First-principles data

* RuPdGa2 [No. 123], (110) slab, thickness t = 10.8 Å: DFT (LDA) electron work function 5.1 eV
* Se2F [No. 1], chlorine replacing selenium (site 4 of 4), Cl doping level: 12.5%: rVV10 (remark: doubtful) total spin magnetic moment of the cell 0.494 μ_B, largest local magnetic moment (spin contribution) 0.097 μ_B
* Tl2MnBr2Cl4 [I4/mmm]: GAM net magnetization 0.3 μ_B/atom
* Pb2HgO2Cl2 [No. 12], (010) slab, thickness t = 7.8 Å: DFT-HSE06 computed lowest direct band-gap energy E_dir 3.741 eV
* Rb2ReCl6 [Fm-3m], (111) surface, 11.5 Å film: DFT-HSE06 (remark: not the ground state) ionisation energy 6.5 eV
* chalcopyrite CuGaTe2, hafnium replacing copper, site fraction 1/8: DFT-r2SCAN (remark: doubtful: the moment doesn't fit the electron count, so bands are partly filled on this k-mesh) total spin magnetic moment of the cell 1.672 μ_B, largest local magnetic moment (spin contribution) 0.652 μ_B
* Ta3Mo2Fe [P4/mmm], (110) surface, 4.5 Å film: DFT-PBEsol net magnetization 0.0 μ_B/atom
* Pb2Sn2SeTe3 [R-3m], (10-10) surface, 6.4 Å film: PET-OMat-S (machine-learned potential) γ_surf 0.3 J/m2
* Cu4Al [No. 11], (010) slab, thickness t = 8.3 Å: DFT-HSE06 (remark: doubtful: it includes the strain energy of another functional's geometry) γ_surf 1.4 J/m2
* TaNb2 [No. 139]: DFT-r2SCAN density of states N(E) averaged over approximately E_F ± 0.2 eV 1.405 states/eV per atom, average band velocity magnitude at E_F 4.844 10⁵ m/s
* TiTaPt2Al4 [No. 25]: DFT-r2SCAN volume per atom 15 A^3/atom
* Zr5Ti4Ir4 [I4/m], (101) surface, 11.9 Å film: MS1 electron work function 3.5 eV
* ZrV2O7 [No. 205], tungsten replacing vanadium, site fraction 1/8: DFT-PBEsol (remark: doubtful) total spin magnetic moment of the cell 0.251 μ_B, largest local magnetic moment (spin contribution) 0.115 μ_B
* La3Zn2Sn2 [No. 71], neutral oxygen interstitial, supercell size: 35 atoms, reference: pure elements: AM05 (remark: doubtful: it includes the strain energy of another functional's geometry) defect formation enthalpy ΔH_f -4.9 eV
* SrNiAl2 [No. 63], silicon replacing aluminum, site fraction 1/16: DFT-HSE06 density of states N(E) averaged over approximately E_F ± 0.4 eV 0.382 states/eV per atom
* Ba4PbAt4, film, in (001) orientation,, ca. 11 Å thick, in the ordered crystal's own setting, outermost At sites occupied by Br: DFT-r2SCAN EA 2.2 eV
* ScSbTe [I4/mmm]: DFT-PBEsol computed energy gap between occupied and unoccupied states 0.000 eV
* AgGaSe2O8 [No. 12], neutral gallium-site vacancy, simulation box of 48 atoms: DFT-PBEsol total spin magnetic moment of the cell 3 μ_B, largest local magnetic moment (spin contribution) 0.391 μ_B
* BaPtO3 [C2/m]: DFT-r2SCAN E_f -1.7 eV atom⁻¹
* YbAu2 [I4/mmm], (110) surface, 10.3 Å film: DFT-PBEsol γ_surf 0.9 J/m2
* MnFe14Ge [No. 65], neutral germanium antisite on the iron site (site 4 of 6), simulation box of 32 atoms: DFT-r2SCAN density of states N(E) averaged over approximately E_F ± 0.4 eV 0.632 states/eV per atom, spin polarization near the Fermi level -36.60 %, total spin magnetic moment of the cell 75.34 μ_B, largest local magnetic moment (spin contribution) 3.079 μ_B
* BaPd2P4 [No. 139], (100) slab, thickness t = 13.6 Å: PET-OMat-S (machine-learned potential) γ_surf 0.5 J/m2
* Mn2FeCo [No. 139], (100) slab, thickness t = 6.9 Å: DFT-PBEsol (remark: doubtful) electron work function 4.8 eV
* LuH2Br, two-dimensional crystal: HSE12 EA 2.7 eV
* KGeF2Cl [P21/m], neutral F vacancy, 40-atom cell: DFT-r2SCAN total spin magnetic moment of the cell 1 μ_B, largest local magnetic moment (spin contribution) 0.119 μ_B
* Ba2PtAl [No. 160], (11-20) slab, thickness t = 8.9 Å: DFT-r2SCAN electron work function 2.5 eV
* CaPdRhGeP [C2]: MS2 density of states N(E) averaged over approximately E_F ± 0.4 eV 0.565 states/eV per atom
* InSb2Se, two-dimensional crystal: DFT-HSE06 density of states N(E) averaged over approximately E_F ± 0.4 eV 0.381 states/eV per atom
* Ba3Pd2Ge4, film, in (110) orientation,, ca. 8 Å thick, in the ordered crystal's own setting, outermost Pd sites occupied by Pt: DFT-HSE06 (remark: doubtful: this k-mesh is coarse for a metal) electron work function 3.2 eV
* Mg2SeTe [No. 8], gallium replacing magnesium (site 4 of 4), site fraction 1/16: DFT-r2SCAN substitution energy 2.6 eV
* Ca3VN3 [No. 63]: r2SCAN+D3(BJ) volume per atom 16 A^3/atom [lab value: volume 16.04 Å³/atom (diffraction)]
* SnPtS2Se2 [No. 8], two-dimensional crystal, 1-layer slab: r2SCAN+D3(BJ)-ATM+SOC (remark: doubtful: it includes the strain energy of another functional's geometry) E_f -0.4 eV atom⁻¹